Simulation summary

- TaW7 in No. 123: r²SCAN atomic volume 16.1 Å³ per atom
- MgTaOs2 in No. 225: r²SCAN atomic volume 15.3 Å³ per atom
- Sc10Ge3Te3 in No. 189: r²SCAN atomic volume 21.3 Å³ per atom
- GeSiS4 in No. 82: r²SCAN atomic volume 23.3 Å³ per atom
- Ca3ZnO in No. 74: r²SCAN atomic volume 22.1 Å³ per atom
- CrTiTaO6 in No. 113: r²SCAN+U atomic volume 10.7 Å³ per atom
- Sc3SiTe2 in No. 71: r²SCAN+rVV10 atomic volume 23.6 Å³ per atom
- Rb2Sb4S7 in No. 2: r²SCAN+rVV10 atomic volume 30.3 Å³ per atom [measured: Rb2Sb4S7 (P21/c): volume = 28.39 Å³/atom (diffraction)]
- Tl2SnAs2Se6 in No. 147: r²SCAN+rVV10 atomic volume 28.3 Å³ per atom
- Lu3Se2S2 in C2/m: r²SCAN+rVV10 atomic volume 23.6 Å³ per atom
- BaSrCaP2 in No. 36: r²SCAN+rVV10 atomic volume 31.3 Å³ per atom
- MgZn7Te8 in No. 216: r²SCAN+rVV10 atomic volume 28.8 Å³ per atom
- Sr2ScSbO6 in P21/c: r²SCAN atomic volume 13.0 Å³ per atom
- SrNb6O16 in No. 38: r²SCANh atomic volume 12.8 Å³ per atom
- La3InSe6 in No. 36: r²SCAN+rVV10 atomic volume 30.1 Å³ per atom
- LiNb3O8 in No. 14: HSE06 atomic volume 11.4 Å³ per atom [measured: volume = 11.39 Å³/atom (diffraction)]
- Ti3AlN in No. 63: r²SCAN atomic volume 13.8 Å³ per atom
- GdRhTe in No. 62: r²SCAN atomic volume 21.9 Å³ per atom
- Mg2PdSn in No. 216: r²SCAN atomic volume 18.6 Å³ per atom
- BaCa2MgSi2O8 in No. 147: r²SCAN+rVV10 atomic volume 12.2 Å³ per atom [measured: volume = 12.38 Å³/atom (diffraction)]
- AuSbTe in No. 15: r²SCAN+rVV10 atomic volume 27.2 Å³ per atom
- Li2CuAs in No. 194: r²SCAN atomic volume 14.8 Å³ per atom
- BiInO2 in No. 194: r²SCAN atomic volume 16.8 Å³ per atom
- ThRu3Si2 in No. 191: r²SCAN atomic volume 16.4 Å³ per atom
- Tb4RhIn in No. 216: r²SCAN atomic volume 26.5 Å³ per atom
- Pt2AuPb4 in No. 166: r²SCAN atomic volume 24.6 Å³ per atom
- Hf2PtCu in No. 225: r²SCAN atomic volume 17.5 Å³ per atom
- SnMoO2 in No. 12: r²SCAN atomic volume 14.7 Å³ per atom
- Ba3Fe2TiO8 in No. 40: r²SCAN+U atomic volume 14.4 Å³ per atom
- Hf2ZrPb in Cmcm: r²SCAN atomic volume 22.4 Å³ per atom
- P2Te2O9 in No. 9: HSE06 atomic volume 13.4 Å³ per atom [measured: volume = 13.21 Å³/atom (298 K, diffraction)]
- In5SnSb3Te in No. 1: r²SCAN+rVV10 atomic volume 35.2 Å³ per atom